Calculated properties

crystal	space group	case	method	remark	result	experiment
MoSi	P4/nmm, No. 129	-	r²SCAN	-	density of states within about 0.4 eV of the Fermi level 0.337 states/eV per atom	-
Sc12GaAl3	P4/mmm, No. 123	neutral Sc vacancy (V_Sc) (site 5 of 5), 32 atoms/cell	GGA-PBEsol	-	density of states within about 0.4 eV of the Fermi level 1.248 states/eV per atom	-
Fe3Ir	R-3m, No. 166	neutral Ir vacancy (V_Ir), 32 atoms/cell	r²SCAN	-	density of states within about 0.4 eV of the Fermi level 0.535 states/eV per atom; spin polarisation near the Fermi level -32.70 %; net spin moment of the cell 74.83 μB; largest spin moment on one atom 3.081 μB	-
hcp Ag	P63/mmc	In substituting for Ag, 1 in 36	HSEsol	doubtful	density of states within about 0.4 eV of the Fermi level 0.203 states/eV per atom	-
SrCd2Ge2	I4/mmm, No. 139	-	OFR2	-	density of states within about 0.4 eV of the Fermi level 0.348 states/eV per atom	-
Mg2Cu	Fddd, No. 70	neutral Mg vacancy (V_Mg) (site 1 of 2), 36 atoms/cell	r²SCAN	-	density of states within about 0.4 eV of the Fermi level 0.307 states/eV per atom	-
B2 PdIn	-	-	optB88-vdW	-	density of states within about 0.4 eV of the Fermi level 0.371 states/eV per atom	-
Zr5Te4	I4/m	Mg substituting for Zr (7-fold site), 1 in 15	r2SCAN+SOC	-	density of states within about 0.4 eV of the Fermi level 0.633 states/eV per atom	-
Ba3MgAg2	P4/mmm	Au substituting for Ag, 1 in 8	GGA-PBEsol	-	density of states within about 0.4 eV of the Fermi level 0.873 states/eV per atom	-
Ga8Ge	C2/m, No. 12	Ga-site Sn (Sn_Ga) (next to 8 Ga and 1 Ge), site fraction 1/24	HSE	-	density of states within about 0.4 eV of the Fermi level 0.371 states/eV per atom	-
MgSb2	Cmce	-	revTPSS	doubtful	density of states within about 0.4 eV of the Fermi level 0.188 states/eV per atom	-
Ta15Ru	Pm-3m	neutral O interstitial, 32-atom cell	TM	-	density of states within about 0.4 eV of the Fermi level 1.011 states/eV per atom	-
Au3SnSb2	I4/mmm, No. 139	Sn-site Mg (Mg_Sn), site fraction 1/5	GGA-PBEsol	-	density of states within about 0.4 eV of the Fermi level 0.430 states/eV per atom	-
Mo3Co2N	P4132	neutral N vacancy, 24-atom cell	mTASK	-	density of states within about 0.4 eV of the Fermi level 0.790 states/eV per atom; spin polarisation near the Fermi level -33.80 %; net spin moment of the cell 13.86 μB; largest spin moment on one atom 1.975 μB	-
Nb6MoCr	I4/mmm, No. 139	Cr-site Cu (Cu_Cr), site fraction 1/4	vdW-DF2	-	density of states within about 0.4 eV of the Fermi level 1.057 states/eV per atom	-
Ag9PdCu6	Pm, No. 6	near pair	GGA-PBEsol	-	density of states within about 0.4 eV of the Fermi level 0.287 states/eV per atom; interaction energy of the pair (negative for attraction) 0.132 eV	-
Heusler TiCo2Al	-	-	AM05	-	density of states within about 0.4 eV of the Fermi level 0.704 states/eV per atom; spin polarisation near the Fermi level 19.20 %; largest spin moment on one atom 0.398 μB	ordered moment 0.35 μB (for Co)
TaZn3	P4/mmm, No. 123	Ta-site W (W_Ta), site fraction 1/8	GGA-PBEsol	-	density of states within about 0.4 eV of the Fermi level 0.296 states/eV per atom	-
Nb3Te4	P6_3/m, No. 176	-	OFR2	-	density of states within about 0.4 eV of the Fermi level 0.460 states/eV per atom	-
MgAg6Al	P-6m2, No. 187	neutral Ag vacancy (V_Ag) (site 2 of 2), 24 atoms/cell	HSE	doubtful	density of states within about 0.4 eV of the Fermi level 0.270 states/eV per atom	-
V2Pd3	I4/mmm, No. 139	-	AM05	-	density of states within about 0.4 eV of the Fermi level 1.005 states/eV per atom	-
Sc12In3Sn	P4/mmm, No. 123	-	r2SCAN+rVV10	doubtful: the average over energy may be far from the value at the Fermi level itself, and can even change the other way	density of states within about 0.4 eV of the Fermi level 1.456 states/eV per atom	-
Fe4RhNi3	Pmma	Pd substituting for Ni (site 3 of 3), 1 in 12	GGA-PBEsol	-	density of states within about 0.4 eV of the Fermi level 1.112 states/eV per atom; spin polarisation near the Fermi level -13.02 %; net spin moment of the cell 50.68 μB; largest spin moment on one atom 2.703 μB	-
UScS3	Cmcm	-	SOGGA	-	density of states within about 0.4 eV of the Fermi level 1.307 states/eV per atom; spin polarisation near the Fermi level 81.36 %; largest spin moment on one atom 2.235 μB	-
Tl2PdCuF6	I4/mmm, No. 139	neutral F self-interstitial (F_i), 30 atoms/cell	r²SCAN	doubtful: the average over energy may be far from the value at the Fermi level itself, and can even change the other way	density of states within about 0.4 eV of the Fermi level 0.302 states/eV per atom	-
W2MoVO8	Cmm2, No. 35	-	LDA	-	density of states within about 0.4 eV of the Fermi level 0.398 states/eV per atom	-
Y8Ge5Sn	I-4	-	GGA-PBEsol	-	density of states within about 0.4 eV of the Fermi level 0.439 states/eV per atom; shear modulus (Hill average) 43.77 GPa; Young's modulus (Hill average) 109.0 GPa; elastic constant C11 150.3 GPa; elastic constant C12 29.78 GPa; elastic constant C13 31.02 GPa	-
Zr8N7	C2/m	-	BLYP	-	density of states within about 0.4 eV of the Fermi level 0.332 states/eV per atom	-
Sr2Zn4In3Ge	C222, No. 21	-	HSE	-	density of states within about 0.4 eV of the Fermi level 0.315 states/eV per atom	-
Ti5Cu2Al3	P-1, No. 2	neutral antisite Ti on the Al sublattice (Ti_Al) (next to 3 Al, 1 Cu and 8 Ti), 30 atoms/cell	r²SCAN	-	density of states within about 0.4 eV of the Fermi level 0.917 states/eV per atom	-
ZrTi2VN4	R-3m, No. 166	N-site S (S_N) (next to 3 Ti and 3 Zr), site fraction 1/16	GGA-PBEsol	-	density of states within about 0.4 eV of the Fermi level 0.479 states/eV per atom; spin polarisation near the Fermi level 0.11 %; net spin moment of the cell 0.211 μB; largest spin moment on one atom 0.619 μB	-
beta-RhBi2	-	-	r²SCAN	-	density of states within about 0.4 eV of the Fermi level 0.283 states/eV per atom	-